First-principles data

According to r2SCAN meta-GGA, eta-Ti3N2 has a heat of formation of -1.67 eV atom⁻¹. At the r2SCAN+D4 level, H6 I1 N1 Si1 [Pmn2_1] shows a heat of formation of -0.31 eV atom⁻¹. According to r2SCAN meta-GGA, copper strontium tin selenide [Ama2] has a heat of formation of -0.83 eV atom⁻¹. At the GGA-PBE level, B1 Mn1 W1 [P-62m] shows a heat of formation of -0.40 eV atom⁻¹. According to r2SCAN meta-GGA, K1 Rb1 Si2 [C2/c] (NSP calculation) has a heat of formation of -0.13 eV atom⁻¹. According to r2SCAN meta-GGA, Nb1 P1 Zr1 [Pnma] has a heat of formation of -1.20 eV atom⁻¹. At the r2SCAN meta-GGA level, Ga8 Pt3 U3 [Imm2] shows a heat of formation of -0.65 eV atom⁻¹. According to r2SCAN meta-GGA, NiMnS2 [Pmma] has a heat of formation of -0.76 eV atom⁻¹. At the r2SCAN+U level, Ca2VO4 [I41/acd] shows a heat of formation of -3.04 eV atom⁻¹. At the r2SCAN+U level, Fe2 Na1 O3 [Cm] shows a heat of formation of -1.63 eV atom⁻¹. At the r2SCAN meta-GGA level, Cr3 V1 [Fm-3m] shows a heat of formation of 0.04 eV atom⁻¹. According to r2SCAN meta-GGA, In1 Nb1 O3 [I-42d] has a heat of formation of -2.29 eV atom⁻¹. According to r2SCAN meta-GGA, As2 Fe3 Mn2 Ni1 [Amm2] has a heat of formation of -0.21 eV atom⁻¹. At the r2SCAN meta-GGA level, AuNbS2 [P63/mmc] shows a heat of formation of -0.95 eV atom⁻¹. At the r2SCAN meta-GGA level, RbAlTi3O8 [Amm2] shows a heat of formation of -3.18 eV atom⁻¹. At the r2SCAN meta-GGA level, Ba4 Cs2 O10 Si2 [I4/m] shows a heat of formation of -2.68 eV atom⁻¹. At the r2SCAN+rVV10 level, Au1 F8 Sc1 [C2/m] shows a heat of formation of -2.28 eV atom⁻¹. At the HSE06 hybrid DFT level, silver aluminum telluride [I-42d] shows a heat of formation of -0.50 eV atom⁻¹. At the r2SCAN meta-GGA level, Li4 O4 Sn1 [C2/m] shows a heat of formation of -2.01 eV atom⁻¹. According to r2SCAN+rVV10, Br1 Cu1 Se2 [P2_1/c] has a heat of formation of -0.24 eV atom⁻¹. According to r2SCAN+rVV10, FeBr2·2H2O [C2/m] has a heat of formation of -0.97 eV atom⁻¹. According to r2SCAN meta-GGA, Fe3 Rh2 [R-3m] has a heat of formation of -0.16 eV atom⁻¹. At the GGA-PBE level, B6 Ir1 Ta2 [P-6m2] (NSP calculation) shows a heat of formation of -0.45 eV atom⁻¹. At the r2SCAN+U level, F1 Fe3 O4 [P-1] shows a heat of formation of -1.79 eV atom⁻¹. At the HSE06+D3 level, platinum(II) bromide [R-3m] shows a heat of formation of -0.26 eV atom⁻¹. In experiments on PtBr2 (phase not stated), the formation enthalpy is -82 kJ/mol, or -0.283 eV/atom (298 K). At the HSE06 hybrid DFT level, Ba2 La1 O6 Os1 [R-3] shows a heat of formation of -2.49 eV atom⁻¹. At the r2SCAN meta-GGA level, H2 Ni1 O4 Pt1 [Fdd2] shows a heat of formation of -0.98 eV atom⁻¹. At the r2SCAN+D4 level, LiGaTe2 [Pna21] shows a heat of formation of -0.72 eV atom⁻¹. According to r2SCAN+rVV10, rhombohedral molybdenum disulphide has a heat of formation of -0.99 eV atom⁻¹. In experiments on MoS2 (P63/mmc), the formation enthalpy is -65.8 kcal/mol (298 K). At the r2SCAN meta-GGA level, Mn1 Mo1 N1 [I4_1md] shows a heat of formation of -0.36 eV atom⁻¹. According to r2SCAN meta-GGA, dihydroxyaluminum sodium carbonate [Imma] has a heat of formation of -1.97 eV atom⁻¹. In the lab, it shows a formation enthalpy of -1963 kJ/mol (powder, 298 K, HCl solution calorimetry). At the r2SCAN meta-GGA level, MnCo4GaAl4 [R-3m] shows a heat of formation of -0.38 eV atom⁻¹.